Simulation summary

According to LDA, Cs2HfBr5I (space group I4mm, #107) has a theoretical lowest direct band-gap energy E_dir of 2.718 eV.
At the OFR2 level, PbGeAs2 (space group I-42d, #122) shows a volume per atom of 25.6 A^3/atom.
At the r²SCAN level, In4AlAs5 (space group Cm) shows a volume per atom of 27.2 A^3/atom.
According to MACE-MPA-0 (machine-learned potential), Ni7Cu2 (space group C2/m, #12) has a min. optical phonon freq. at Γ (imag. as negative) of 156.2 cm-1.
According to MACE-MPA-0 (machine-learned potential), BaSrZn2 (space group R3m, #160) has a min. optical phonon freq. at Γ (imag. as negative) of 62.72 cm-1.
According to rVV10, fcc Ar (6 GPa) has a volume per atom of 23.9 A^3/atom.
According to GGA-PBEsol, Ta4Co5 (space group I4/mmm, #139) has an average DOS within approximately ±0.2 eV of the Fermi level of 0.988 states/eV per atom.
At the r²SCAN level, Re3Pt12Cu (space group P4/mmm) shows an a-axis length of 3.903 Å, a c of 15.65 Å, a ρ of 20.64 g cm⁻³, a mean nearest-neighbor separation of 2.736 Å, a shortest Pt–neighbor distance in the first coordination shell of 2.698 Å and a longest Pt bond length in the first coordination shell of 2.825 Å.
At the r²SCAN+rVV10 level, AlNb2Mo (space group Immm) shows a theoretical energy band gap of 0.00 eV.
At the r²SCAN+D3(BJ) level, C25H20BrNO3 (space group P1, #1) (1.5 GPa) (remark: doubtful: the cell isn't fully relaxed; without LO-TO splitting) shows a highest Γ-point phonon frequency of 3275 cm-1.
At the PBEsol+D3(BJ)-ATM level, Cu2SnS2Te (space group Imm2, #44) shows an E_form of -0.28 eV per atom.
At the r²SCAN level, Zr3Ti3Sn2Si (space group P-62m) shows an average DOS within approximately ±0.2 eV of the Fermi level of 0.515 states/eV per atom.
According to RPA@r²SCAN, NaBaCdSb (space group F-43m) has an E_form of -0.63 eV per atom.
According to HSE06, Ti7AlN2 (space group Fm-3m) has an average DOS within approximately ±0.2 eV of the Fermi level of 0.854 states/eV per atom, a Voigt–Reuss–Hill shear modulus of 46.69 GPa, a Hill-averaged Young's modulus of 129.0 GPa, a C11 of 246.0 GPa, a C12 of 147.9 GPa and a C44 of 45.17 GPa.
At the vdW-DF-C09 level, RhSnTe (space group P21/c) (remark: doubtful: the gap is so narrow that the bands may be crossed or inverted) shows a theoretical lowest direct band-gap energy E_dir of 0.401 eV.
According to mBJ, C6H14N4O4Te2 (space group P-1, #2) has a theoretical energy band gap of 2.63 eV.
According to MACE-MPA-0 (machine-learned potential), SrLaGa8 (space group C2/m, #12) has a volume per atom of 21.3 A^3/atom.
At the r²SCAN+D3(BJ) level, CH8N4O4S (space group P-1, #2) shows an a-axis length of 5.933 Å, a b of 7.327 Å, a c of 7.668 Å, a ρ of 1.854 g cm⁻³, a mean nearest-neighbor separation of 1.172 Å and a shortest H–neighbor distance in the first coordination shell of 1.011 Å.
At the r²SCAN level, Ga4In3P5As2 (space group R3m, #160) shows an a-axis length of 4.031 Å, a c of 69.49 Å, a ρ of 4.728 g cm⁻³, a mean nearest-neighbor separation of 2.423 Å, a shortest P–neighbor distance in the first coordination shell of 2.351 Å and a longest P bond length in the first coordination shell of 2.556 Å.
At the GAM level, Cu2ZnSnS2Se2 (space group C2, #5) shows an E_form of -0.31 eV per atom.
Measurements on FeVO4 (P2/c) find a bulk modulus of 174 GPa (high-pressure powder XRD). At the GGA-PBEsol level, FeVO4 (space group C2/m, #12) (remark: not the ground state; doubtful) shows a bulk modulus B_0 of 126 GPa.
At the GGA-PBEsol level, Gd4BiSbS4 (space group P4/mmm) shows a magnetic moment per atom of 2.77 Bohr magnetons per atom.
According to MACE-MPA-0+D3(BJ) (machine-learned potential), BaHfSb2O8 (space group P-3m1) has a min. optical phonon freq. at Γ (imag. as negative) of -83.86 cm-1.
At the GGA-PBEsol level, chalcopyrite-type CuPN2 ((001)-plane biaxial strain: -2.4%) shows a median ħω of optical transitions of 7.071 eV, a strain-induced change in total energy of 11.52 meV/atom and a mean in-plane normal stress in the tension-positive convention of -7.706 GPa.
In the lab, LaGaO3 (orthorhombic perovskite, Pnma) shows a band gap of 4.4 eV. At the HSE06 level, LaGaO3 (space group Pm-3m) shows a theoretical lowest direct band-gap energy E_dir of 5.010 eV and a median ħω of optical transitions of 9.685 eV.
According to WC, SrMnAlIn2 (space group P4/mmm, #123) (remark: not the ground state; doubtful) has an average DOS within approximately ±0.2 eV of the Fermi level of 0.351 states/eV per atom.
As measured, unstrained CsBiS2 (β, CsSbS2 type, P21/c) has a band gap of 1.43 eV. According to HSE06, CsBiS2 (space group R3m, #160) (keeping the RbBiS2 lattice) has a theoretical energy band gap of 1.72 eV.
According to LDA, CuAl (space group Pm-3m, #221) has an average DOS within approximately ±0.2 eV of the Fermi level of 0.324 states/eV per atom and a mean magnitude of the group velocity on the Fermi surface of 8.603 10⁵ m/s.
According to PET-MAD-S 1.6 (machine-learned potential), ZrNi2In5 (space group I4/mmm, #139) ((001)-plane biaxial strain: +0.5%) has a volume per atom of 18.8 A^3/atom.
At the GGA-PBEsol level, CaCo5 (space group P6/mmm) shows a volume per atom of 13.3 A^3/atom.
According to HSE06, GaVO4 (space group Cmcm) (+1.5% uniaxial strain along [100]) has a volume per atom of 11.6 A^3/atom.
At the PET-OMAD-S (machine-learned potential) level, Ga2Al5N4Bi3 (space group R3m, #160) (remark: without LO-TO splitting) shows a highest Γ-point phonon frequency of 730 cm-1.